Simulation summary

rev-vdW-DF2 run on molybdenite (molybdenum(IV) sulfide) [P6_3/mmc] finished: atomic volume = 18 Å3/atom [measured: volume 17.73 Å³/atom (diffraction)]
DFT (LDA) run on NiPt2FeSi2 [R-3m] finished: atomic volume = 14 Å3/atom
DFT (LDA) run on ReMo2TiS8 [P-6m2] finished: atomic volume = 17 Å3/atom
DFT (LDA) run on SnC [Imm2] finished: atomic volume = 17 Å3/atom
MACE-MPA-0 (machine-learned potential) run on sodium peroxide [P-62m], -0.8% biaxial strain parallel to (11-20) finished: atomic volume = 13 Å3/atom [measured: unstrained NaO (P-62m): volume 12.48 Å³/atom (diffraction)]
PBE+D3(BJ) run on ZrHf3S8 [C2/m], +0.8% uniaxial strain parallel to [001] finished: atomic volume = 22 Å3/atom
rev-vdW-DF2 run on Mo2STe3 [P-6m2], P3m1 ordered phase, 12% dissimilar pairs finished: atomic volume = 23 Å3/atom
DFT (LDA) run on Ti2ZrPb3O9 [Pmm2] finished: atomic volume = 13 Å3/atom
DFT-PBEsol run on costibite cobalt antimony sulfide, -3% biaxial strain parallel to (100) finished: atomic volume = 16 Å3/atom [measured: unstrained CoSbS (Pmn21): volume 17.15 Å³/atom (diffraction)]
DFT-PBE run on Ta3S2 [Aem2] finished: atomic volume = 18 Å3/atom [measured: volume 18.05 Å³/atom (diffraction)]
SevenNet-l3i5+D3(BJ) (machine-learned potential) run on Ga5As2Sb3 [R3m], +1% biaxial strain parallel to (0001) finished: atomic volume = 26 Å3/atom
SevenNet-0 (machine-learned potential) run on GeSc2Te4 [F222] finished: atomic volume = 30 Å3/atom